First-principles data

Crystal	Symmetry	System	Theory	Remark	Result	measured
CdSiCl6	R3	sheet, 2 layers	LDA	doubtful	ionization energy 7.68 eV	-
TiS3 (titanium trisulfide)	#11	two-dimensional structure, 1L nanosheet	CHGNet 0.3.0+D3(BJ) (machine-learned potential)	-	cleavage energy 0.44 J/m²	-
SnNbSeS3	#6	two-dimensional structure, thickness of 2 layers	PBE+D3(BJ)	-	mean distance to the nearest neighbour 2.497 Å; height between the outermost atoms 8.819 Å; mean spacing of the layers 5.754 Å	-
ordered NiGe0.5Si0.5	-	slab model of the (100) surface, approximately 9 Å thick, with V on the outermost Ge sites	GGA-PBE	-	work function 4.24 eV	-
ordered Hf0.5Zr0.5O2	#115	Bi_Zr defect, sublattice concentration 1/4	GGA-PBE	-	substitution energy 8.10 eV	-
NiRuGe2 (010) surface	#26	6.2 Å slab	GGA-PBEsol	-	calculated band gap 0.00 eV	-
Cu6As2P3Br3	R3	-	LDA	-	calculated widest gap near the Fermi level 0.522 eV; calculated gap between filled and empty levels 0.522 eV	-
CoNi3	P63/mmc	-	EAM (force field)	-	volume 11.3 Å³ per atom	-
NbSiC2	#186	-	PET-MAD-S 1.6 (machine-learned potential)	-	formation energy 0.00 eV per atom	-
MgHfO3	I4/mcm	-	GGA-PBEsol	-	formation energy -2.98 eV per atom	-
Ta2LuYO8	#3	-	GGA-PBEsol	-	lattice constant a 5.065 Å; lattice constant b 5.379 Å; lattice constant c 5.244 Å	-
AlGaNP	#160	-	MACE-MPA-0 (machine-learned potential)	-	shear modulus (Hill average) 42.84 GPa; Young's modulus (Hill average) 110.7 GPa; elastic constant C11 144.7 GPa; elastic constant C12 58.54 GPa; elastic constant C13 49.78 GPa; elastic constant C33 195.0 GPa	-
Mg4ZnO5	C2/m	(100) surface, 8.6 Å film	GGA-PBEsol	-	ionization energy 4.34 eV	-
AgMg (11-20) surface	#166	8.9 Å slab	LDA	-	surface energy 0.99 J/m²	-
CoFe	Cmmm	-	GGA-PBE	-	volume 11.5 Å³ per atom	CoFe (Pm-3m): volume = 11.66 Å³/atom (diffraction)
TeMoO6	#123	-	LDA	-	volume 13.3 Å³ per atom	-
In3NPAs	P3m1	-	LDA	doubtful: it includes the strain energy of another functional's geometry	formation energy -0.01 eV per atom	-
InS (indium monosulfide)	#194	two-dimensional structure, 1L nanosheet	PBE+D3(BJ)	-	ionization energy 6.42 eV	-
Sn2HfS6	#12	two-dimensional structure, 1L nanosheet	LDA	-	ionization energy 6.71 eV	-
NiFeSi	#63	-	GGA-PBE	not the ground state	density of states within about 0.4 eV of the Fermi level 0.787 states/eV per atom; spin polarisation near the Fermi level -39.62 %; largest spin moment on one atom 1.641 μB	-
Pt2Mo (001) surface	#71	4.1 Å slab	optB88-vdW	-	work function 5.86 eV	-
MnPdSi	P-62m	-	GGA-PBE	doubtful: it includes the strain energy of another functional's geometry	formation energy -0.38 eV per atom	-
Bi3Ga2In	#156	neutral Li_i defect, 24 atoms per supercell	revPBE	-	density of states within about 0.4 eV of the Fermi level 0.142 states/eV per atom	-
Bi2Sb2SeTe5	#8	-	optB86b-vdW	doubtful: it includes the strain energy of another functional's geometry	formation energy -0.20 eV per atom	-
Nb2CN (010) surface	#59	4.4 Å slab	GGA-PBEsol	doubtful	density of states within about 0.2 eV of the Fermi level 0.680 states/eV per atom	-
ZnGeN2 (zinc germanium nitride)	#160	-	GGA-PBEsol	-	lowest optical phonon at the zone centre (negative if imaginary) 118.5 cm⁻¹	-
Ge7Si9	Pm	Al substituting for Si (site 5 of 9), 1 in 18	r²SCAN	doubtful: it includes the strain energy of another functional's geometry	substitution energy 0.63 eV	-
Cd2CaSb2	#164	-	GLLB-SC	-	calculated band gap 0.44 eV	-
AuSrSi3	#107	In_Au defect, sublattice concentration 1/5	GGA-PBEsol	-	lattice constant a 4.464 Å; lattice constant c 9.776 Å; mean distance from the doped site to its 5 nearest neighbours 2.671 Å; change in volume per atom 2.398 %	-
Ti4Hf4C5	#12	-	r²SCAN	-	mean distance from Hf to its 3 nearest neighbours 2.229 Å; mean distance from Ti to its 3 nearest neighbours 2.166 Å	-
Mg2BaP2 (11-20) surface	#164	13.2 Å slab	PBE0@PBE	-	ionization energy 4.87 eV	-
SnGe	F-43m	(110) surface, 6.5 Å film, hydrogen-capped	LDA	doubtful: it includes the strain energy of another functional's geometry	surface energy relative to the bulk and H2 molecules 0.365 J/m²	-